{"compound": "Mg12RhIn3", "space_group": "P4/mmm, tetragonal", "method": "mTASK", "density of states N(E) averaged over approximately E_F ± 0.4 eV [states/eV per atom]": 0.316}
{"compound": "TaVSi2As2", "space_group": "P4mm, tetragonal", "method": "HSE06", "density of states N(E) averaged over approximately E_F ± 0.4 eV [states/eV per atom]": 0.171}
{"compound": "Ba5InGa2", "space_group": "I4/mcm", "system": "neutral O interstitial, 32-atom cell", "method": "PBEsol", "remark": "doubtful: it relaxed to a cell whose proportions differ from the given one's by over 8%", "density of states N(E) averaged over approximately E_F ± 0.4 eV [states/eV per atom]": 1.091}
{"compound": "Ru4Al23Pb", "space_group": "Cm", "method": "r2SCAN", "density of states N(E) averaged over approximately E_F ± 0.4 eV [states/eV per atom]": 0.273}
{"compound": "La2Au4Ga3Si", "space_group": "C222, orthorhombic", "system": "copper substituting for gold (site 1 of 3), 1/12 substitution", "method": "HSE06", "density of states N(E) averaged over approximately E_F ± 0.4 eV [states/eV per atom]": 0.407}
{"compound": "HfTaTe", "space_group": "P4/nmm, tetragonal", "method": "HSE06+D3(BJ)", "remark": "doubtful", "density of states N(E) averaged over approximately E_F ± 0.4 eV [states/eV per atom]": 0.472}
{"compound": "TiV3C2P2", "space_group": "P3m1", "system": "Se substituting for P (next to 3 Ti and 3 V), 1 in 8", "method": "TM", "density of states N(E) averaged over approximately E_F ± 0.4 eV [states/eV per atom]": 0.415}
{"compound": "Y5Ge2O12", "space_group": "C2/m, monoclinic", "system": "fluorine substituting for oxygen (site 3 of 4), 1/24 substitution", "method": "LDA", "density of states N(E) averaged over approximately E_F ± 0.4 eV [states/eV per atom]": 0.540}
{"compound": "AgCuAl6", "space_group": "Fm-3m, cubic", "method": "WC", "remark": "doubtful", "density of states N(E) averaged over approximately E_F ± 0.4 eV [states/eV per atom]": 0.384}
{"compound": "La2Ag3Zn4In", "space_group": "P-4m2, tetragonal", "system": "neutral lanthanum on the silver site (4-fold site), calculated in a cell of 30 atoms", "method": "vdW-DF", "density of states N(E) averaged over approximately E_F ± 0.4 eV [states/eV per atom]": 0.684}
{"compound": "hexagonal close-packed titanium", "system": "substitutional nickel, 1/36 substitution", "method": "HSE06", "density of states N(E) averaged over approximately E_F ± 0.4 eV [states/eV per atom]": 0.697}
{"compound": "Ca2PtPdSn4", "space_group": "Amm2, orthorhombic", "system": "neutral vacancy on the palladium sublattice, calculated in a cell of 32 atoms", "method": "revTPSS", "density of states N(E) averaged over approximately E_F ± 0.4 eV [states/eV per atom]": 0.372}
{"compound": "VRuIr6", "space_group": "P4/mmm, tetragonal", "method": "vdW-DF-cx", "density of states N(E) averaged over approximately E_F ± 0.4 eV [states/eV per atom]": 0.936}
{"compound": "SrLa3Rh8", "space_group": "R3m, rhombohedral", "system": "neutral vacancy on the rhodium sublattice (site 1 of 4), calculated in a cell of 36 atoms", "method": "PBEsol", "density of states N(E) averaged over approximately E_F ± 0.4 eV [states/eV per atom]": 0.760}
{"compound": "Hf3W2Ti3Si8", "space_group": "Pm, monoclinic", "method": "r2SCAN", "density of states N(E) averaged over approximately E_F ± 0.4 eV [states/eV per atom]": 0.483}
{"compound": "MoAl5", "space_group": "P6322, hexagonal", "system": "germanium substituting for aluminum (site 2 of 3), 1/30 substitution", "method": "LDA", "density of states N(E) averaged over approximately E_F ± 0.4 eV [states/eV per atom]": 0.207}
{"compound": "pentatitanium trisilicide (Ti5Si3)", "space_group": "P63/mcm, hexagonal", "system": "platinum substituting for titanium (15-fold site), 1/20 substitution", "method": "HSEsol", "density of states N(E) averaged over approximately E_F ± 0.4 eV [states/eV per atom]": 0.458}
{"compound": "Sc6Se5S", "space_group": "C2/m, monoclinic", "method": "PBEsol", "density of states N(E) averaged over approximately E_F ± 0.4 eV [states/eV per atom]": 0.388, "VRH shear modulus G [GPa]": 50.18, "VRH-averaged elastic modulus E [GPa]": 126.6, "ν (Hill average)": 0.262, "polycrystalline longitudinal sound velocity [km/s]": 5.582, "polycrystalline transverse sound velocity [km/s]": 3.170}
{"compound": "Ti2Ni3Si4", "space_group": "P21/c, monoclinic", "system": "zirconium substituting for titanium, 1/8 substitution", "method": "LDA", "density of states N(E) averaged over approximately E_F ± 0.4 eV [states/eV per atom]": 0.469}
{"compound": "MgLa2Cu4Si3", "space_group": "P-4m2, tetragonal", "system": "indium substituting for magnesium, 1/4 substitution", "method": "HSE06", "density of states N(E) averaged over approximately E_F ± 0.4 eV [states/eV per atom]": 0.309}
{"compound": "Sc3Bi2Se", "space_group": "C2/m, monoclinic", "method": "LDA", "density of states N(E) averaged over approximately E_F ± 0.4 eV [states/eV per atom]": 0.464}
{"compound": "Zr2NiZn3", "space_group": "P63/mmc, hexagonal", "system": "tungsten substituting for zirconium, 1/12 substitution", "method": "HSE06", "density of states N(E) averaged over approximately E_F ± 0.4 eV [states/eV per atom]": 0.590}
{"compound": "IrNi", "space_group": "R-3m, rhombohedral", "system": "platinum substituting for nickel, 1/16 substitution", "method": "LDA", "density of states N(E) averaged over approximately E_F ± 0.4 eV [states/eV per atom]": 1.553}
{"compound": "L21 Co2FeAl", "method": "r2SCAN", "density of states N(E) averaged over approximately E_F ± 0.4 eV [states/eV per atom]": 0.347, "spin polarisation near the Fermi level [%]": 5.27, "maximum local spin moment [μ_B]": 2.905, "measured": "CoFe0.5Al0.5 (Pm-3m): ordered moment = 2.68 μB (film, 10 nm, for Fe, 300 K, XMCD sum rules)"}